DFT results

| formula | space group | case | method | result | experimental value |
|---|---|---|---|---|---|
| RbBe3ZnPAs2 | Pmm2, orthorhombic | - | DFT (r2SCAN) | heat of formation -0.36 eV atom⁻¹ | - |
| NaLiMgS2 | P3m1 | - | DFT (PBEsol) | CBM effective mass 0.27 m_e | - |
| Pt2SiGe2 | Cm | - | PET-OMat-S (machine-learned potential) | compression modulus 88 GPa | - |
| Sr4Ir2Pt2C3N | Fmmm | - | DFT (PBEsol) | electronic density of states near the Fermi level (within about 0.4 eV) 0.365 states/eV per atom | - |
| AlHfPd2 | P4/mmm, tetragonal | fixed MgHfPd2 cell | WC | electronic density of states near the Fermi level (within about 0.2 eV) 0.743 states/eV per atom; average electron speed at the Fermi level 4.781 10⁵ m/s | - |
| In3P2As | Imm2, orthorhombic | - | DFT (LDA) | aggregate shear-wave velocity V_S 2.493 km/s; Debye temperature Θ_D from the average sound velocity 281.6 K | - |
| AlB2-type ScB2 | P6/mmm | +1.6% biaxial strain in the (0001) plane | HSE12s | atomic volume 10.2 Å³/atom | unstrained ScB2 (P6/mmm): volume = 10.08 Å³/atom (diffraction) |
| HfIn5Pt4 | C2/m, monoclinic | - | DFT (PBEsol) | atomic volume 19.9 Å³/atom | - |
| Cd4STe3 | Pmn21 | - | DFT (PBEsol) | heat of formation -0.43 eV atom⁻¹ | - |
| ScCuSe2 | Pnma | - | TPSSh | calculated lowest direct bandgap 1.730 eV | - |
| Al2B2P3As | P3m1, trigonal | - | DFT (PBEsol) | atomic volume 16.2 Å³/atom | - |
| In3AlAs2Sb2 | P3m1, trigonal | - | HISS | calculated bandgap 0.40 eV | - |